DFT results

Q: What does DFT (LDA) give for Zr4Mo2ON (space group P-3m1)?
A: The density of states within about 0.2 eV of the Fermi level is 0.889 states/eV per atom.

Q: What does PET-OMAD-S (machine-learned potential) give for Mg4S2SeTe (space group R3m)?
A: The bulk modulus is 47 GPa.

Q: What does PET-OMAD-S (machine-learned potential) give for La2CuAl (space group P4/mmm) (remark: doubtful: it relaxed to a cell whose proportions differ from the given one's by over 8%)?
A: The elastic constant C44 is 26.71 GPa and the Poisson's ratio (Hill average) is 0.373.

Task: estimate the DFT-r2SCAN result for Hg4S3Se (space group P3m1).
Answer: lowest optical phonon at the zone centre (negative if imaginary) 17.51 cm⁻¹

Q: What does DFT (LDA) give for Y3LuO6 (space group R3) (+3.6% biaxial strain in the (0001) plane)?
A: The mean electron mass is 0.46 m_e.

Task: estimate the DFT (LDA) result for ScTiCu2 (space group P4/mmm) (-3.6% equibiaxial strain in (001)).
Answer: calculated band gap 0.00 eV

Q: What does DFT (LDA) give for MgZn3S2Se2 (space group Amm2)?
A: The volume is 21.0 Å³/atom.

Q: What does PET-OMAD-S (machine-learned potential) give for Cs2AgBiBr6 (space group P4/mmm) (under uniaxial strain of +4.5% in the [100] direction)?
A: The volume is 37.2 Å³/atom.

Q: What does rev-vdW-DF2 give for B2NP (space group P-6m2) (on the lattice of B2NAs)?
A: The mean distance to the nearest neighbour is 1.764 Å and the mean distance from the P site to its 3 nearest neighbours is 1.764 Å.

Q: What does DFT-r2SCAN give for nitratine (NaNO3) (space group R-3c)?
A: The lattice constant a is 5.066 Å, the density is 2.345 g/cm³ and the mean distance to the nearest neighbour is 1.480 Å.
In the lab, it shows a = 5.07, c = 16.829 Å (soda niter (calcite type), 298 K, X-ray diffraction) and a density of 2.257 g/cm³ (trigonal).

Q: What does DFT-r2SCAN give for NiAs (space group P63/mmc) (on the lattice of MnAs)?
A: The density of states within about 0.2 eV of the Fermi level is 0.572 states/eV per atom, the mean Fermi velocity is 5.644 10⁵ m/s and the largest spin moment on one atom is 0.000 μB.

Task: estimate the DFT-PBE result for Sb2TiAlO6 (space group Pmm2) (at 5 GPa) (remark: doubtful: it relaxed to a cell whose proportions differ from the given one's by over 8%).
Answer: calculated band gap 0.00 eV

Q: What does AM05 give for HfZrTiN3 (space group P3m1) (+0.8% uniaxial strain along [11-20])?
A: The density of states within about 0.2 eV of the Fermi level is 0.337 states/eV per atom.

Q: What does PBE+U give for MnNiF4 (space group P-4m2)?
A: The lattice constant a is 3.624 Å and the lattice constant c is 5.438 Å.

Task: estimate the DFT-PBE result for Pt2IrNiSi4 (space group Pm) (+3% uniaxial strain along [001]).
Answer: longest distance from Ni to its first shell of neighbours 2.967 Å and mean transverse strain -0.955 %

Q: What does DFT-r2SCAN give for CsRbSiBrI5 (space group Imm2) (+2.4% biaxial strain in the (001) plane, other dimensions held)?
A: The mean distance to the nearest neighbour is 2.937 Å, the shortest distance from Rb to its first shell of neighbours is 4.056 Å and the longest distance from Rb to its first shell of neighbours is 4.174 Å.

Task: estimate the PET-MAD-S 1.6 (machine-learned potential) result for Sc2InAlN4 (space group Pmmm) (under an applied pressure of 15 GPa).
Answer: volume 10.3 Å³/atom

Q: What does DFT-PBEsol give for Fe3Ge (space group Pm-3m)?
A: The density of states within about 0.2 eV of the Fermi level is 0.751 states/eV per atom, the mean Fermi velocity is 2.437 10⁵ m/s, the spin polarisation near the Fermi level is -62.51 % and the largest spin moment on one atom is 2.099 μB.
Experimentally, Fe3Ge (Pm-3m) has an ordered moment of 2.2 μB (for Fe, magnetization and Mossbauer spectroscopy).

Task: estimate the DFT-r2SCAN result for Ge5Si3 (space group P3m1) (-1.2% equibiaxial strain in (0001)).
Answer: strain normal to the (0001) plane 0.385 %

Task: estimate the DFT-PBEsol result for an ultrathin sheet of SnTe (uniaxial strain ε_yy = +0.75%, y in-plane and ⊥ shortest lattice vector).
Answer: energy relative to the unstrained cell 0.296 meV/atom and uniaxial stress, positive in tension 0.257 N/m

Q: What does optB88-vdW give for InAlAs2 (space group P3m1)?
A: The mean electron mass is 0.05 m_e.

Task: estimate the MACE-MPA-0 (machine-learned potential) result for TaNbO4 (space group P21/c).
Answer: lowest optical phonon at the zone centre (negative if imaginary) -124.6 cm⁻¹

Q: What does r2SCAN+D4 give for rocksalt LiCl?
A: The volume is 16.2 Å³/atom.
As measured, it has a volume of 17.00 Å³/atom (diffraction).

Task: estimate the DFT-PBE result for SnSi3O8 (space group Imm2).
Answer: volume 9.2 Å³/atom